Calculated properties

Calculations on rhombohedral Tc2MnSrO6 (space group R3) (transition: Curie) with r²SCAN+U fit to orders yield a Curie temperature TC in the mean-field approximation (energy-mapping method) of 1016 K. Calculations on cubic CrMnRbF6 (space group F-43m) (transition: Curie) with r²SCAN fit to orders yield a Curie temperature TC in the mean-field approximation (energy-mapping method) of 116 K, a θCW (fit to energies of magnetic configurations) of 101 K, a width of the magnon spectrum from mapping the energies of magnetic orders onto a spin model of 35 meV and a spin-wave stiffness D from energy mapping of 32 meV Å². Measurements on CrMnRbF6 (RbNiCrF6 type, Fd-3m) find a Curie-Weiss temperature of -73.9 K. With r²SCAN+U fit to orders, mean field, we obtain for NbVF6 (space group P-1) a Curie temperature TC in the mean-field approximation (energy-mapping method) of 70 K. With r²SCAN+rVV10 fit to orders, mean field, we obtain for monoclinic V3Cr2I12 (space group C2/m) (transition: Curie) a Curie temperature TC in the mean-field approximation (energy-mapping method) of 135 K. With r²SCAN+U fit to orders, mean field, we obtain for monoclinic CrNa2F4 (space group P21/c) a Curie temperature TC in the mean-field approximation (energy-mapping method) of 16 K. Calculations on tetragonal TiCsO2 (space group I-4) (transition: Curie) with r²SCAN+U fit to orders yield a Curie temperature TC in the mean-field approximation (energy-mapping method) of 133 K, a θCW (fit to energies of magnetic configurations) of 131 K, a width of the magnon spectrum from mapping the energies of magnetic orders onto a spin model of 135 meV and a spin-wave stiffness D from energy mapping of 162 meV Å². Calculations on orthorhombic VMnO3 (space group Cmcm) (transition: Curie) with r²SCAN+U fit to orders, mean field yield a Curie temperature TC in the mean-field approximation (energy-mapping method) of 155 K. Calculations on rhombohedral Ni4CsF12 (space group R3) (transition: Curie) with r²SCAN+U fit to orders yield a Curie temperature TC in the mean-field approximation (energy-mapping method) of 237 K, a θCW (fit to energies of magnetic configurations) of 217 K, a width of the magnon spectrum from mapping the energies of magnetic orders onto a spin model of 160 meV and a spin-wave stiffness D from energy mapping of 239 meV Å². With r²SCAN fit to orders, we obtain for pyrochlore In2Mn2O7 (transition: Curie) a Curie temperature TC in the mean-field approximation (energy-mapping method) of 148 K, a θCW (fit to energies of magnetic configurations) of 148 K, a width of the magnon spectrum from mapping the energies of magnetic orders onto a spin model of 34 meV and a spin-wave stiffness D from energy mapping of 50 meV Å². In the lab, it shows a Curie-Weiss temperature of 155 K. With r²SCAN+U fit to orders, mean field, we obtain for orthorhombic Cr2LiO4 (space group Pmc21) (transition: Curie) a Curie temperature TC in the mean-field approximation (energy-mapping method) of 695 K. With r²SCAN+rVV10 fit to orders, mean field, we obtain for CrSiTe3 (space group R-3) a Curie temperature TC in the mean-field approximation (energy-mapping method) of 160 K. With r²SCAN+U fit to orders, mean field, we obtain for rhombohedral lanthanum nickel manganese oxide (space group R-3) a Curie temperature TC in the mean-field approximation (energy-mapping method) of 381 K. With r²SCAN+U fit to orders, mean field, we obtain for K3Cr4F12 (space group P1) (transition: Curie) a Curie temperature TC in the mean-field approximation (energy-mapping method) of 404 K. With r²SCAN fit to orders, mean field, we obtain for monoclinic Ba3Cr2O8 (barium chromate(V)) (space group C2) (transition: Curie) a Curie temperature TC in the mean-field approximation (energy-mapping method) of 35 K. Calculations on rhombohedral chromic chloride (transition: Curie) with r²SCAN+rVV10 fit to orders, mean field yield a Curie temperature TC in the mean-field approximation (energy-mapping method) of 50 K. With r²SCAN+U+rVV10 fit to orders, mean field, we obtain for NiCrF6 (space group R-3) a Curie temperature TC in the mean-field approximation (energy-mapping method) of 74 K. Calculations on orthorhombic BiMnO3 (bismuth manganese trioxide) (space group Pnma) (transition: Curie) with r²SCAN+U fit to orders yield a Curie temperature TC in the mean-field approximation (energy-mapping method) of 270 K, a θCW (fit to energies of magnetic configurations) of 270 K, a width of the magnon spectrum from mapping the energies of magnetic orders onto a spin model of 72 meV and a spin-wave stiffness D from energy mapping of 79 meV Å². In experiments on BiMnO3 (monoclinic distorted perovskite), the Curie-Weiss temperature is 130 K (magnetic susceptibility). Calculations on hexagonal RuCrBa2O6 (space group P63mc) (transition: Curie) with r²SCAN fit to orders, mean field yield a Curie temperature TC in the mean-field approximation (energy-mapping method) of 1165 K. Calculations on tetragonal VRb2F6 (space group I4/mmm) with r²SCAN+U fit to orders, mean field yield a Curie temperature TC in the mean-field approximation (energy-mapping method) of 0.0 K. With r²SCAN+U fit to orders, mean field, we obtain for rhombohedral VLiCl3 (space group R3c) (transition: Curie) a Curie temperature TC in the mean-field approximation (energy-mapping method) of 24 K. With r²SCAN+U fit to orders, mean field, we obtain for rhombohedral CrBaF4 (space group R-3) (transition: Curie) a Curie temperature TC in the mean-field approximation (energy-mapping method) of 84 K. Calculations on rhombohedral IrFeF6 (space group R-3) with r²SCAN+U fit to orders, mean field yield a Curie temperature TC in the mean-field approximation (energy-mapping method) of 10 K.